{"compound": "TaNb4C5 (103) surface", "space_group": "Immm, orthorhombic", "method": "r2SCAN meta-GGA", "WF [eV]": 3.68}
{"compound": "K12Pd3Pt(HSO3)4(SO3)4Cl8", "space_group": "P1, triclinic", "method": "r2SCAN meta-GGA", "ρ [g/cm3]": 2.86, "signed distance to the hull of all other phases (positive above) [meV/atom]": 60, "cohesive energy per atom [eV atom⁻¹]": 3.92}
{"compound": "Sn3Sb2SeI4", "space_group": "R3m, rhombohedral", "method": "HSE06 hybrid DFT", "calculated band gap [eV]": 0.68}
{"compound": "CaC2", "space_group": "P-3m1", "measured": "CaC2 (P-1): volume 16.32 Å³/atom (diffraction)", "method": "r²SCAN+rVV10", "mean atomic volume [Å^3/atom]": 18.9}
{"compound": "MgFeGe2", "space_group": "Pbam, orthorhombic", "method": "r2SCAN meta-GGA", "ρ [g/cm3]": 5.96, "signed distance to the hull of all other phases (positive above) [meV/atom]": 141, "cohesive energy per atom [eV atom⁻¹]": 3.55, "density of states at the Fermi energy [per eV per atom]": 0.41}
{"compound": "LaTa2W2O11ClF", "space_group": "P21/m, monoclinic", "method": "r²SCAN+D4", "mean atomic volume [Å^3/atom]": 15.2}
{"compound": "Ba2ZnNiO5", "space_group": "Pmc21, orthorhombic", "method": "r²SCAN+U", "heat of formation [eV atom⁻¹]": -2.01}
{"compound": "Mg4CrO4N", "space_group": "I4/mmm, tetragonal", "method": "r²SCAN+rVV10", "heat of formation [eV atom⁻¹]": -2.58}
{"compound": "Hg2CdZnS4", "space_group": "I-42m", "method": "HSE06 hybrid DFT", "calculated band gap [eV]": 1.40}
{"compound": "LaAc2GaN3", "space_group": "P21, monoclinic", "method": "r2SCAN meta-GGA", "mean atomic volume [Å^3/atom]": 20.0}
{"compound": "NaMgSiTeSe2", "space_group": "C2/m", "method": "r2SCAN meta-GGA", "heat of formation [eV atom⁻¹]": -0.97}
{"compound": "Mg3ZnN2F2", "space_group": "Imm2", "method": "r²SCAN+rVV10", "net magnetization [μ_B/atom]": 0.00}
{"compound": "CaFe4Ga2", "space_group": "P42/mnm, tetragonal", "method": "r2SCAN meta-GGA", "maximum local magnetic moment [μB]": 2.74, "net magnetization [T]": 1.08, "magnitude of the spin polarisation of the Fermi-level density of states [%]": 21, "lowest energy among non-FM spin configurations, referenced to FM [meV per magnetic atom]": 8}
{"compound": "Tm6MgS8", "space_group": "Fm-3m, cubic", "method": "r2SCAN meta-GGA", "mean atomic volume [Å^3/atom]": 20.9}
{"compound": "ThHf2Se6", "space_group": "P-31m", "method": "r²SCAN+rVV10", "ρ [g/cm3]": 7.02, "signed distance to the hull of all other phases (positive above) [meV/atom]": 81, "cohesive energy per atom [eV atom⁻¹]": 5.62}
{"compound": "BeCO3 (beryllium carbonate)", "space_group": "R-3, rhombohedral", "system": "(0001) slab", "method": "r²SCAN+rVV10", "surface energy [J/m^2]": 0.46}
{"compound": "K3BiO", "space_group": "P1, triclinic", "method": "r2SCAN meta-GGA", "ρ [g/cm3]": 3.39, "signed distance to the hull of all other phases (positive above) [meV/atom]": 33, "cohesive energy per atom [eV atom⁻¹]": 2.49}
{"compound": "Lu3Nb6C8", "space_group": "P-31m, trigonal", "method": "r2SCAN meta-GGA", "net magnetization [μ_B/atom]": 0.00}
{"compound": "CdHfO3 (cadmium hafnate)", "space_group": "R-3, rhombohedral", "system": "(0001) slab", "method": "r2SCAN meta-GGA", "ionisation energy [eV]": 6.05}
{"compound": "SrCaMgTeO6 (010) surface", "space_group": "Pc, monoclinic", "method": "r2SCAN meta-GGA", "ionisation energy [eV]": 6.29}
{"compound": "Ba2CdMnO4", "space_group": "P3121, trigonal", "method": "r²SCAN+U", "mean atomic volume [Å^3/atom]": 18.6}
{"compound": "Ta7N9", "space_group": "P321, trigonal", "method": "r2SCAN meta-GGA", "incompressibility [GPa]": 303}
{"compound": "Ag2InGaSe2S2 (11-1) surface", "space_group": "C2, monoclinic", "method": "r²SCAN+rVV10", "remark": "from the mean of two faces 0.3 eV apart", "ionization potential (semilocal DFT) [eV]": 5.82, "electron affinity (semilocal DFT) [eV]": 4.89}
{"compound": "chalcopyrite zinc tin arsenide (211) surface", "space_group": "I-42d, tetragonal", "method": "r²SCAN+rVV10", "surface energy [J/m^2]": 0.83}